First-principles data

When LaSAt (R-3m, no. 166) is calculated with DFT-HSE06, the calculated least direct gap is 3.61 eV, the calculated band gap with spin-orbit coupling is 2.60 eV and the calculated least direct gap with spin-orbit coupling is 3.09 eV.

We ran DFT-HSE06 on PbAu2S4 (I41/a, no. 88) and found that its calculated least direct gap is 0.99 eV, its calculated band gap with spin-orbit coupling is 0.70 eV and its calculated least direct gap with spin-orbit coupling is 1.01 eV.

When Rb2Ag2SrBr6 (C2/m, no. 12) is calculated with DFT-HSE06, the calculated least direct gap is 3.93 eV and the calculated band gap with spin-orbit coupling is 3.77 eV.

When KFeRhSe3 (P-1) is calculated with DFT-HSE06, the calculated least direct gap is 1.61 eV.

We ran r2SCAN+rVV10 on La7MnCl12 (R-3, no. 148) and found that its calculated least direct gap is 0.34 eV.

When Gd2V2O7 (C2, no. 5) is calculated with r2SCAN+U, the calculated least direct gap is 0.89 eV.

When Ba3Fe2IrO9 (P-3m1, no. 164) is calculated with DFT-HSE06, the calculated least direct gap is 1.84 eV.

When C4H10Cl2N10Zn (C2/c, no. 15) is calculated with DFT-HSE06, the calculated least direct gap is 5.75 eV and the calculated band gap with spin-orbit coupling is 5.73 eV.

When CaAgF6 (C2/m, no. 12) is calculated with DFT-r2SCAN, the calculated least direct gap is 0.73 eV.

We ran DFT-HSE06 on Sr3P3O10Cl (Pnma) and found that its calculated least direct gap is 7.04 eV and its calculated band gap with spin-orbit coupling is 7.04 eV.

We ran DFT-HSE06 on Fr2NaCoH6 (P-3m1) and found that its calculated least direct gap is 3.90 eV, its calculated band gap with spin-orbit coupling is 3.84 eV and its calculated least direct gap with spin-orbit coupling is 3.85 eV.

When Li3UTe4 (P2/c, no. 13) is calculated with DFT-HSE06, the calculated least direct gap is 0.86 eV.

We ran DFT-HSE06 on BiCmV2O8 (I-4m2, no. 119) and found that its calculated least direct gap is 4.47 eV and its calculated band gap with spin-orbit coupling is 3.44 eV.

When KCoO2 (P4/nmm) is calculated with GW (G₀W₀@r2SCAN), the calculated least direct gap is 2.89 eV, the calculated band gap with spin-orbit coupling is 2.79 eV, the quasiparticle weight at valence top is 0.61 and the quasiparticle weight at conduction bottom is 0.65.

When Ba2AgGaS4 (P21/c) is calculated with DFT-HSE06, the calculated least direct gap is 2.97 eV and the calculated band gap with spin-orbit coupling is 2.96 eV.

When Y6UO12 (R-3, no. 148) is calculated with DFT-HSE06, the calculated least direct gap is 3.80 eV, the calculated band gap with spin-orbit coupling is 3.64 eV and the calculated least direct gap with spin-orbit coupling is 3.67 eV.

When C17H12ClNO (P-1, no. 2) is calculated with r2SCAN+rVV10, the calculated least direct gap is 2.68 eV.

We ran DFT-HSE06 on CsLa(SeO3)2 (C2/c, no. 15) and found that its calculated least direct gap is 5.57 eV and its calculated band gap with spin-orbit coupling is 5.49 eV.

We ran DFT-HSE06 on ZnWN2 (P63mc, no. 186) and found that its calculated least direct gap is 1.92 eV, its calculated band gap with spin-orbit coupling is 0.35 eV and its calculated least direct gap with spin-orbit coupling is 1.85 eV.

When aluminium monoxycarbide (Al2CO) (I-42d, no. 122) is calculated with DFT-HSE06, the calculated least direct gap is 3.28 eV and the calculated band gap with spin-orbit coupling is 2.84 eV.

When Cs3UF6 (C2/m, no. 12) is calculated with DFT-HSE06, the calculated least direct gap is 1.28 eV.

We ran DFT-HSE06 on GaTi5S8 (C2/m, no. 12) and found that its calculated least direct gap is 0.63 eV.

We ran DFT-HSE06 on Ba2Au2HgH6 (C2/m, no. 12) and found that its calculated least direct gap is 1.46 eV, its calculated band gap with spin-orbit coupling is 1.04 eV and its calculated least direct gap with spin-orbit coupling is 1.38 eV.

When Na2VO(SO4)2 (P212121, no. 19) is calculated with DFT-HSE06, the calculated least direct gap is 4.23 eV.

We ran DFT-HSE06 on MgPuF5 (C2/c, no. 15) and found that its calculated least direct gap is 3.88 eV.

In the lab, FeP2 (Pnnm) shows a band gap of 0.37 eV. We ran DFT-HSE06 on marcasite-type iron diphosphide (Pnnm, no. 58) and found that its calculated least direct gap is 2.05 eV and its calculated band gap with spin-orbit coupling is 1.55 eV.

We ran DFT-HSE06 on SrNpIrO6 (P-31c, no. 163) and found that its calculated least direct gap is 1.67 eV.

We ran r2SCAN+rVV10 on Cs3Tl2NpBr9 (P-3m1, no. 164) and found that its calculated least direct gap is 0.71 eV and its calculated band gap with spin-orbit coupling is 0.66 eV.

When NaCuF4 (Cmc21, no. 36) is calculated with DFT-HSE06, the calculated least direct gap is 3.62 eV.

When C26H22O10 (P-1, no. 2) is calculated with r2SCAN+rVV10, the calculated least direct gap is 2.79 eV.

As measured, ZnGa2Se4 (I-42m) has a band gap of 2.32 eV (defective stannite, single crystal, 298 K, optical absorption) and a band gap of 2.44 eV (defective stannite, single crystal, 0 K, temperature-dependent optical absorption). We ran DFT-HSE06 on defect stannite zinc selenogallate and found that its calculated least direct gap is 2.09 eV, its calculated band gap with spin-orbit coupling is 1.95 eV and its calculated least direct gap with spin-orbit coupling is 1.95 eV.

When AgCuAl2O4 (P-6m2, no. 187) is calculated with DFT-HSE06, the calculated least direct gap is 3.39 eV and the calculated band gap with spin-orbit coupling is 2.34 eV.